DFT results

We ran DFT (r2SCAN) on B27 iron monoboride(0 0 1) surface (7.9 Å film) (remark: doubtful: it includes the strain energy of another functional's geometry) and found that its surface formation energy is 2.41 J/m^2.

When TlGaPAs (space group P3m1) is calculated with DFT (PBE) (remark: doubtful), the D(E) averaged from about 0.2 eV below to about 0.2 eV above E_F is 0.038 states/eV per atom.

We ran DFT (PBEsol) on eta-AuSn₄ (space group Ccce, #68) (remark: doubtful) and found that its D(E) averaged from about 0.2 eV below to about 0.2 eV above E_F is 0.477 states/eV per atom.

When the (100) surface of HfZrO4 (space group Pmmn) (7.1 Å film) is calculated with LAK, the E_vac − E_CBM is 2.07 eV.

We ran PBE+D3(BJ) on a sheet of HfTaS2Te2 (space group P2/m) (1 layer) and found that its E_vac − E_F is 4.62 eV.

When v_Nb⁰ in VNbO₄ (space group P4̄2₁m, #113) (24-atom cell) is calculated with DFT (PBEsol), the D(E) averaged from about 0.4 eV below to about 0.4 eV above E_F is 0.246 states/eV per atom, the spin polarization ratio near the Fermi energy is 70.21 %, the net spin magnetization integrated over the cell is 2.996 Bohr magnetons and the largest on-site spin moment is 1.123 Bohr magnetons.

When HfSiC₂(112̄0) surface (space group P6₃mc, #186) (5.0 Å film) is calculated with HSE06@PBE, the calculated energy band gap is 0.92 eV.

When N_O (next to 2 V and 1 W) in WVO₄ (space group Cmmm, #65) (1 in 16) is calculated with hybrid DFT (HSE06) (remark: not the ground state), the net spin magnetization integrated over the cell is 7.431 Bohr magnetons and the largest on-site spin moment is 1.442 Bohr magnetons.

When Hᵢ⁰ in Ge₃Si₅ (space group Amm2, #38) (32-atom cell) is calculated with GFN1-xTB (tight binding), the calculated HOMO-LUMO gap is 0.000 eV.

We ran DFT (r2SCAN) on Hf₄TiN₅(1 1 0) surface (space group I4/mmm, #139) (6.7 Å film) and found that its D(E) averaged from about 0.2 eV below to about 0.2 eV above E_F is 0.350 states/eV per atom.

We ran SevenNet-0 (machine-learned potential) on Ta₂VC₃(0 1 0) surface (space group C2/c, #15) (4.6 Å film) and found that its surface formation energy is 2.94 J/m^2.

When RbAuI₃ (space group C2/m, #12) is calculated with DFT (r2SCAN), the a is 13.52 angstrom, the lattice parameter b is 7.998 angstrom, the cell parameter along the c axis is 8.842 angstrom, the theoretical density is 5.221 g/cm^3, the nearest-neighbor distance averaged over all atoms is 2.864 angstrom and the conventional-cell β is 118.0 deg. Measurements on it find a = 13.447, b = 7.873, c = 8.767 Å (single crystal, 200 K, single-crystal X-ray diffraction, on the paper's own axes).